Calculated properties

Task: estimate the HSE06 result for LiTiSiO4 (space group Cmcm).
Answer: largest local moment 0.67 μB, saturation magnetic polarisation Js 0.00 T and energy of the lowest non-ferromagnetic order relative to the ferromagnetic state -75 meV per magnetic atom

Task: estimate the r²SCAN result for GdZr6MoO16 (space group C2) (remark: the magnetic order is undecided).
Answer: largest local moment 6.87 μB, saturation magnetic polarisation Js 0.34 T and energy of the lowest non-ferromagnetic order relative to the ferromagnetic state 0.0 meV per magnetic atom

Task: estimate the r2SCAN+U result for LiFeTiO4 (space group Pnma).
Answer: largest local moment 3.97 μB, saturation magnetic polarisation Js 0.00 T and energy of the lowest non-ferromagnetic order relative to the ferromagnetic state -103 meV per magnetic atom
Experiment gives LiFeTiO4 (spinel, Fd-3m) a saturation moment per atom of 0.02 μB (quenched from 1000 °C).

Task: estimate the r²SCAN result for Ti2Au2N (space group P-3m1) (remark: the magnetic order is undecided).
Answer: largest local moment 0.06 μB, saturation magnetic polarisation Js 0.04 T, modulus of the electron spin polarization P(EF) 7 % and energy of the lowest non-ferromagnetic order relative to the ferromagnetic state 0.0 meV per magnetic atom

Q: What does r²SCAN give for TiVSb4 (space group P4/mcc)?
A: The largest local moment is 1.81 μB, the saturation magnetic polarisation Js is 0.00 T, the modulus of the electron spin polarization P(EF) is 0.00 % and the energy of the lowest non-ferromagnetic order relative to the ferromagnetic state is -134 meV per magnetic atom.

Task: estimate the r²SCAN result for TiVO4 (space group Pca2_1).
Answer: largest local moment 0.70 μB, saturation magnetic polarisation Js 0.19 T and energy of the lowest non-ferromagnetic order relative to the ferromagnetic state 3 meV per magnetic atom

Task: estimate the r²SCAN result for NbMoNi3Si (space group P63mc).
Answer: largest local moment 0.57 μB, saturation magnetic polarisation Js 0.37 T, modulus of the electron spin polarization P(EF) 28 % and energy of the lowest non-ferromagnetic order relative to the ferromagnetic state 14 meV per magnetic atom

Q: What does r²SCAN give for Ti3Cu2Hg2Zn2 (space group I4/mmm) (remark: the magnetic order is undecided)?
A: The largest local moment is 0.71 μB, the saturation magnetic polarisation Js is 0.22 T, the modulus of the electron spin polarization P(EF) is 7 % and the energy of the lowest non-ferromagnetic order relative to the ferromagnetic state is 1 meV per magnetic atom.

Task: estimate the r2SCAN+rVV10 result for MnIn15Te7Se16I (space group Cm) (remark: the magnetic order is undecided).
Answer: largest local moment 4.25 μB, saturation magnetic polarisation Js 0.04 T and energy of the lowest non-ferromagnetic order relative to the ferromagnetic state 0.0 meV per magnetic atom

Task: estimate the r²SCAN result for Hf3S4 (space group P63/mmc) (remark: the magnetic order is undecided).
Answer: largest local moment 0.23 μB, saturation magnetic polarisation Js 0.00 T, modulus of the electron spin polarization P(EF) 0.00 % and energy of the lowest non-ferromagnetic order relative to the ferromagnetic state -5 meV per magnetic atom

Task: estimate the r²SCAN result for VFe5CoPd (space group P4/mmm).
Answer: largest local moment 3.03 μB, saturation magnetic polarisation Js 0.00 T and modulus of the electron spin polarization P(EF) 0.00 %

Task: estimate the r2SCAN+U result for Tl2Ba5Mn5(SO4)12 (space group P2) (remark: the magnetic order is undecided).
Answer: largest local moment 4.30 μB, saturation magnetic polarisation Js 0.28 T and energy of the lowest non-ferromagnetic order relative to the ferromagnetic state 0.0 meV per magnetic atom

Q: What does r2SCAN+U give for NbV2O6 (space group Pc)?
A: The largest local moment is 1.41 μB, the saturation magnetic polarisation Js is 0.36 T and the energy of the lowest non-ferromagnetic order relative to the ferromagnetic state is 4.8 meV per magnetic atom.

Q: What does r²SCAN give for Co11Ni2In (space group P4/nmm) (remark: the magnetic order is undecided)?
A: The largest local moment is 2.01 μB, the saturation magnetic polarisation Js is 1.49 T, the modulus of the electron spin polarization P(EF) is 54 % and the energy of the lowest non-ferromagnetic order relative to the ferromagnetic state is -1 meV per magnetic atom.

Q: What does PBEsol give for Co21Zn2C6 (space group Fm-3m) (remark: the magnetic order is undecided)?
A: The largest local moment is 1.62 μB, the saturation magnetic polarisation Js is 0.69 T, the modulus of the electron spin polarization P(EF) is 2 % and the energy of the lowest non-ferromagnetic order relative to the ferromagnetic state is 4 meV per magnetic atom.

Task: estimate the r²SCAN result for Co2Ni2Cu5C (space group P3m1) (remark: the magnetic order is undecided).
Answer: largest local moment 1.98 μB, saturation magnetic polarisation Js 0.54 T, modulus of the electron spin polarization P(EF) 49 % and energy of the lowest non-ferromagnetic order relative to the ferromagnetic state 0.0 meV per magnetic atom

Q: What does r2SCAN+rVV10 give for CsTi3Bi3 (space group C2/m) (remark: the magnetic order is undecided)?
A: The largest local moment is 0.86 μB, the saturation magnetic polarisation Js is 0.00 T, the modulus of the electron spin polarization P(EF) is 0.00 % and the energy of the lowest non-ferromagnetic order relative to the ferromagnetic state is -4 meV per magnetic atom.

Q: What does r²SCAN give for Fe3Al2O2N (space group P-3m1) (remark: the magnetic order is undecided)?
A: The largest local moment is 2.93 μB, the saturation magnetic polarisation Js is 1.27 T, the modulus of the electron spin polarization P(EF) is 60 % and the energy of the lowest non-ferromagnetic order relative to the ferromagnetic state is 0.0 meV per magnetic atom.

Task: estimate the r2SCAN+U result for NiAl5O9 (space group Cc) (remark: the magnetic order is undecided).
Answer: largest local moment 1.04 μB, saturation magnetic polarisation Js 0.09 T and energy of the lowest non-ferromagnetic order relative to the ferromagnetic state 1 meV per magnetic atom

Q: What does r²SCAN give for Sr4HfIr2TaO12 (space group R-3)?
A: The largest local moment is 0.23 μB, the saturation magnetic polarisation Js is 0.05 T, the modulus of the electron spin polarization P(EF) is 90 % and the energy of the lowest non-ferromagnetic order relative to the ferromagnetic state is 15 meV per magnetic atom.

Task: estimate the r²SCAN result for Yb2V2O7 pyrochlore (remark: the magnetic order is undecided).
Answer: largest local moment 0.82 μB, saturation magnetic polarisation Js 0.00 T and modulus of the electron spin polarization P(EF) 100 %
In experiments on it, the net moment is 0.482 μB/atom (give or take 0.1, at 4.2 K, by bulk magnetic measurements).

Q: What does r²SCAN give for NaHf2RuO7 (space group Cmcm)?
A: The largest local moment is 1.53 μB, the saturation magnetic polarisation Js is 0.00 T and the energy of the lowest non-ferromagnetic order relative to the ferromagnetic state is -17 meV per magnetic atom.

Q: What does r²SCAN give for CrNb4S4 (space group I4/m)?
A: The largest local moment is 1.73 μB, the saturation magnetic polarisation Js is 0.00 T, the modulus of the electron spin polarization P(EF) is 0.00 % and the energy of the lowest non-ferromagnetic order relative to the ferromagnetic state is -13 meV per magnetic atom.

Q: What does r²SCAN give for TaFeB (space group P-62m)?
A: The largest local moment is 1.64 μB, the saturation magnetic polarisation Js is 0.12 T, the modulus of the electron spin polarization P(EF) is 28 % and the energy of the lowest non-ferromagnetic order relative to the ferromagnetic state is -107.4 meV per magnetic atom.

Task: estimate the r2SCAN+U+rVV10 result for Mn2(SeO3)3(SeO4) (space group P-3).
Answer: largest local moment 2.69 μB, saturation magnetic polarisation Js 0.00 T and energy of the lowest non-ferromagnetic order relative to the ferromagnetic state -5 meV per magnetic atom

Task: estimate the r²SCAN result for GdHf3Ti7TaO24 (space group Pm) (remark: the magnetic order is undecided).
Answer: largest local moment 6.82 μB and saturation magnetic polarisation Js 0.19 T

Q: What does r²SCAN give for InTi2OTe2 (space group P4/mmm)?
A: The largest local moment is 0.66 μB, the saturation magnetic polarisation Js is 0.00 T, the modulus of the electron spin polarization P(EF) is 0.00 % and the energy of the lowest non-ferromagnetic order relative to the ferromagnetic state is -53 meV per magnetic atom.

Task: estimate the r²SCAN result for VZn (space group P4/nmm).
Answer: largest local moment 1.06 μB, saturation magnetic polarisation Js 0.00 T, modulus of the electron spin polarization P(EF) 0.00 % and energy of the lowest non-ferromagnetic order relative to the ferromagnetic state -27 meV per magnetic atom

Q: What does r2SCAN+U+rVV10 give for nickel nitrate (space group R-3)?
A: The largest local moment is 1.68 μB, the saturation magnetic polarisation Js is 0.00 T and the energy of the lowest non-ferromagnetic order relative to the ferromagnetic state is -27 meV per magnetic atom.

Q: What does HSE06 give for SrMn3GaAl7Te16 (space group P1) (remark: the magnetic order is undecided)?
A: The largest local moment is 4.54 μB, the saturation magnetic polarisation Js is 0.06 T and the energy of the lowest non-ferromagnetic order relative to the ferromagnetic state is -2 meV per magnetic atom.

Q: What does r2SCAN+rVV10 give for AgNiVO4 (space group P4_122) (remark: the magnetic order is undecided)?
A: The largest local moment is 1.63 μB, the saturation magnetic polarisation Js is 0.30 T and the energy of the lowest non-ferromagnetic order relative to the ferromagnetic state is 0.0 meV per magnetic atom.

Task: estimate the r²SCAN result for Mn2Ni5Al (space group P4/mmm).
Answer: largest local moment 3.66 μB, saturation magnetic polarisation Js 1.30 T, modulus of the electron spin polarization P(EF) 34 % and energy of the lowest non-ferromagnetic order relative to the ferromagnetic state 65 meV per magnetic atom